Calculated properties

With DFT (PBEsol), we obtain for Al2Ga2InP5 [R3m, #160] a frequency of the lowest Γ-point optical mode (negative values denote imaginary frequencies) of 46.66 1/cm.

With PET-MAD-S 1.6 (machine-learned potential), we obtain for the (100) face of Cu2Pt [C2/m, #12] (thickness t = 15.8 Å) a surface energy of 2.03 J m-2.

Calculations on a (001) slab of CoCu2 (thickness ≈ 11 Å) with r2SCAN meta-GGA yield a density of states within about 0.2 eV of the Fermi energy of 0.726 states/eV per atom, a spin polarisation near the Fermi level of -58.50 % and a maximum local spin moment of 1.871 μ_B.

Calculations on the (010) surface of CsRbCu2O4 [Amm2] (5.1 Å film) with DFT (PBEsol) yield a valence band maximum below the vacuum level of 2.96 eV.

When CeAl2 (Fd-3m) is measured, the ordered moment is 0.8 μB (for Ce, approximate amplitude of sinusoidally modulated moment (spin density wave)). Calculations on CeAl2 [Fd-3m] with DFT (PBE) yield a density of states within about 0.4 eV of the Fermi energy of 1.827 states/eV per atom, a spin polarisation near the Fermi level of 45.95 % and a maximum local spin moment of 0.700 μ_B.

Calculations on the (10-10) face of wurtzite BeO (thickness t = 9.3 Å) with PET-OMat-S (machine-learned potential) yield a surface energy of 1.33 J m-2.

Experiment gives CuZn (Pm-3m) a volume of 12.77 Å³/atom (diffraction). With optB88-vdW, we obtain for β-brass (CuZn) [Pm-3m, #221] an average volume per atom of 12.9 Å³ per atom.

With DFT (PBEsol), we obtain for the (010) face of C4CoSc3 [Immm, #71] (thickness t = 8.6 Å) a WF of 4.11 eV.

With HSE06@PBE, we obtain for the (10-10) face of wurtzite MgTe (thickness t = 11.9 Å) an electron affinity of 3.05 eV.

With DFT-LDA, we obtain for Al12Nb [Im-3, #204] (remark: doubtful) a density of states within about 0.4 eV of the Fermi energy of 0.463 states/eV per atom.

Calculations on a neutral Ge-site vacancy (V_Ge) (site 3 of 5) in Ge7Sn [Amm2, #38] (Sn-rich limit, 32-atom supercell) with r2SCAN meta-GGA yield an E_form of 1.63 eV.

Calculations on a neutral Al vacancy in InGa2Al3P6 [P31m] (36-atom cell) with DFT (PBE) yield a mean radial shift ⟨Δr⟩ of the defect's first neighbours (negative if inward) of -0.047 angstrom and a maximum change in position of a host atom of 0.184 angstrom.

With BLYP+D3(BJ), we obtain for GeO4Si [I-4, #82] a computed largest spacing between adjacent energy levels near the Fermi level of 4.918 eV and a computed occupied-unoccupied gap of 4.918 eV.

With r2SCAN meta-GGA, we obtain for a neutral Se-site vacancy (V_Se) (site 5 of 7) in Se7Te5 [P1, #1] (Se-rich limit, 36-atom supercell) (remark: doubtful: it includes the strain energy of another functional's geometry) an E_form of 0.73 eV.

Calculations on Ti2Nb2C3N [I4/mmm] with PET-OMAD-S (machine-learned potential) yield a Hill-averaged shear modulus G_H of 164.8 GPa, an E_VRH of 409.9 GPa, a highest Γ-point phonon frequency of the simulation cell of 663.8 1/cm, an alloy formation enthalpy from the P4/mmm parent compounds TiNbN2 and TiNbC2 of -7.493 meV/atom, a Poisson's ratio (Voigt–Reuss–Hill average) of 0.244 and a speed of sound (longitudinal, polycrystalline) of 8.560 km s⁻¹.

Calculations on the (10-10) face of AsHgK2 [P63/mmc, #194] (thickness t = 9.0 Å) with DFT (PBEsol) yield an electron affinity of 2.23 eV.

Calculations on CGe3Si6Sn2 [P1, #1] with PET-OMat-S (machine-learned potential) yield an E_form of 0.20 eV atom⁻¹.

With CHGNet 0.3.0 (machine-learned potential), we obtain for the (11-20) face of β-ClCu (thickness t = 3.8 Å) a surface energy of 0.00 J m-2.

Calculations on B4CrMo [Immm, #71] with RPBE (remark: doubtful: it includes the strain energy of another functional's geometry) yield an E_form of -0.29 eV atom⁻¹.

With rSCAN, we obtain for the (11-20) face of CsF6Nb [R-3, #148] (thickness t = 4.0 Å) (remark: doubtful: it includes the strain energy of another functional's geometry) a surface energy of 0.11 J m-2.

With DFT (PBEsol), we obtain for the (10-10) face of Be2Mn [P63/mmc, #194] (thickness t = 3.6 Å) (remark: doubtful) a surface energy of 3.51 J m-2.

Calculations on the (11-20) face of HgS2Zn [R3m, #160] (thickness t = 6.0 Å) with PBE+D3(BJ) (remark: doubtful: it includes the strain energy of another functional's geometry) yield a surface energy of 0.47 J m-2.

With HSE06@PBE, we obtain for a freestanding sheet of SSeSn [P-3m1, #164] (2-layer) (remark: doubtful) an electron affinity of 5.38 eV.

With DFT (PBEsol), we obtain for neutral Zr on the Hf site (Zr_Hf) in C2HfZr [R-3m, #166] (28-atom supercell) (remark: doubtful) a density of states within about 0.4 eV of the Fermi energy of 0.142 states/eV per atom.

With r2SCAN+rVV10, we obtain for a freestanding sheet of Hf3Se8Zr [P2/m, #10] (1-layer-thick film) (remark: doubtful: it includes the strain energy of another functional's geometry) an E_form of -1.48 eV atom⁻¹.

With PBE+D3(BJ), we obtain for a sheet of SnPtS4 [C2/m] (1 layer) an electron affinity of 4.61 eV.

Calculations on the (110) face of InMgRuZr [P4mm, #99] (thickness t = 9.3 Å) with DFT (PBEsol) yield a WF of 4.17 eV.

With PET-OMat-S (machine-learned potential), we obtain for Cd2Al3CrS8 [R-3m] a Hill-averaged shear modulus G_H of 30.41 GPa, an E_VRH of 81.10 GPa, a highest Γ-point phonon frequency of the simulation cell of 409.0 1/cm, an alloy formation enthalpy from the Fd-3m parent compounds CdCr2S4 and CdAl2S4 of -2.776 meV/atom, a Poisson's ratio (Voigt–Reuss–Hill average) of 0.333 and a speed of sound (longitudinal, polycrystalline) of 5.750 km s⁻¹.

Calculations on CoTe [P63/mmc] with DFT-LDA (remark: doubtful: the average over energy may be far from the value at the Fermi level itself, and can even change the other way) yield a density of states within about 0.4 eV of the Fermi energy of 0.860 states/eV per atom.

With DFT (PBE), we obtain for the (100) face of CuHfZr [I4mm, #107] (thickness t = 6.3 Å) a density of states within about 0.2 eV of the Fermi energy of 1.204 states/eV per atom.

With DFT-LDA, we obtain for BrCl2Na3 [I4/mmm, #139] (remark: doubtful: it includes the strain energy of another functional's geometry) an E_form of -1.96 eV atom⁻¹.

With optB88-vdW, we obtain for BaHfN2 [R3m] an average volume per atom of 19.9 Å³ per atom.